Calculated properties

CdFe2F8 (I422); PBE+U; largest on-site spin moment: 4.410 Bohr magnetons
paraelectric LiNbO3 (R-3c), +3% uniaxial strain along [1-100]; DFT-PBEsol; volume: 10.7 Å³ per atom; vs measured: unstrained LiNbO3 (R-3c): volume 10.29 Å³/atom (diffraction)
intermetallic PdNiIn2Sn4 (P-3m1); DFT (r2SCAN) (remark: doubtful: it includes the strain energy of another functional's geometry); ΔEf: -0.19 eV atom⁻¹
MnBaPSb (I4/mmm); DFT-PBEsol; ΔEf: -0.69 eV atom⁻¹
MgCd3S4 (magnesium cadmium sulfide) (Pm); vdW-DF-C09 (remark: doubtful: it includes the strain energy of another functional's geometry); ΔEf: -0.99 eV atom⁻¹
antiperovskite AlSc3C (Pm-3m); DFT-PBE; ΔEf: -0.62 eV atom⁻¹
OsSbSe (P2_1/c), (001) in-plane biaxial strain of +0.8%; PW91; calculated band gap: 1.15 eV
SnGe5Si10 (P1), -3.6% uniaxial strain along [010]; DFT-PBE (remark: doubtful: the gap is so narrow that the bands may be crossed or inverted); calculated min. direct gap: 0.183 eV
Mg6S5Se (P3m1); PBE+D3(BJ); calculated min. direct gap: 2.656 eV
BiPb2TaO6 (bismuth lead tantalum oxide) (Fm-3m); DFT (r2SCAN); calculated min. direct gap: 1.330 eV
YLiS2O8 (Amm2), at 5 GPa; PBE0@PBE; calculated band gap: 8.11 eV
4H-ZnS, (0001) in-plane biaxial strain of +1.6%; GW (G0W0@PBE); calculated min. direct gap: 2.925 eV; vs measured: unstrained ZnS (4H, P63mc): band gap 3.85 eV
L10 AlTi; DFT-PBEsol; ΔEf: -0.42 eV atom⁻¹; vs measured: formation enthalpy -72.7 kJ/mol
brannerite V2CdO6, (010) in-plane biaxial strain of +2%; revPBE; directional harmonic mean hole mass ⟨1/mh*⟩⁻¹: 1.222 m_0
Pb2HfTiO6 (lead hafnium titanium oxide) (P4/mmm); DFT (LDA); calculated min. direct gap: 1.637 eV
Lu2ZrN2S2 (P-6m2); revPBE; CBM effective mass: 0.55 m_0
AlTi6SiC4 (P-6m2), (0001) in-plane biaxial strain of +3%; DFT (LDA); average DOS within approximately ±0.4 eV of the Fermi level: 0.317 states/eV per atom
intermetallic CoNi (P6_3/mmc), constrained to the CoCu lattice; rSCAN; average DOS within approximately ±0.2 eV of the Fermi level: 1.054 states/eV per atom; avg. Fermi velocity vF: 3.381 10⁵ m/s; spin polarisation near the Fermi level: -73.74 %; largest on-site spin moment: 1.919 Bohr magnetons; vs measured: unstrained CoNi (alloy, Fm-3m): ordered moment 1.8 μB (for Co, neutron diffuse scattering)
NbSnO4 (niobium tin oxide) (Cmmm), under 9 GPa; SevenNet-0 (machine-learned potential); volume: 12.0 Å³ per atom
Ba2FeTaO6 (barium iron tantalum oxide) (P4/mmm), uniaxially strained by +2.4% along [100]; DFT-PBE (remark: not the ground state); volume: 14.0 Å³ per atom
WMoSe6 (tungsten molybdenum selenide) (Amm2); rev-vdW-DF2; volume: 24.5 Å³ per atom
Pb2NbZrO6 (lead niobium zirconium oxide) (Fm-3m), uniaxially strained by +1.5% along [110]; r2SCAN+rVV10; average DOS within approximately ±0.2 eV of the Fermi level: 0.371 states/eV per atom; energy relative to the unstrained structure: 0.771 meV atom⁻¹; σ (uniaxial, tension positive): 1.319 GPa
Si8CGe7 (C2), +0.75% biaxial strain in the (001) plane; GFN1-xTB (tight binding); calculated min. direct gap: 0.359 eV
PbZrO3 (lead zirconium oxide) (P4mm); SevenNet-l3i5 (machine-learned potential); volume: 15.2 Å³ per atom; vs measured: PbZrO3 (Pbam): volume 14.27 Å³/atom (100 K, diffraction)
spinel MgRh2O4 (Fd-3m); DFT-PBEsol; ΔEf: -1.32 eV atom⁻¹
GaAlN2 (gallium aluminum nitride) (P3m1), (0001) in-plane biaxial strain of -1%; PW91 (remark: doubtful: it includes the strain energy of another functional's geometry); energy relative to the unstrained structure: 12.77 meV atom⁻¹
trigonal Te (P3_121), under 1.5 GPa; PBE+rVV10L; lowest Γ-point phonon frequency excluding acoustic modes (imaginary reported as negative): 80.06 cm-1
Cr3FeSi4 (chromium iron silicide) (R3), (0001) in-plane biaxial strain of +2.4%; DFT (LDA); magnetic moment per atom: 0.00 μ_B/atom
VSSe, two-dimensional crystal, biaxially strained in plane by -1%; hybrid DFT (HSE06); calculated band gap: 1.14 eV
intermetallic Co6Pd (C2/m), (001) in-plane biaxial strain of -1.2%; DFT-PBEsol (remark: doubtful); energy relative to the unstrained structure: 3.624 meV atom⁻¹
BaCaAg2Si2 (barium calcium silver silicide) (Pmm2); PET-MAD-S 1.6 (machine-learned potential); lowest Γ-point phonon frequency excluding acoustic modes (imaginary reported as negative): 77.40 cm-1
Al3In2N5 (aluminum indium nitride) (R-3m); HSEsol; calculated min. direct gap: 3.307 eV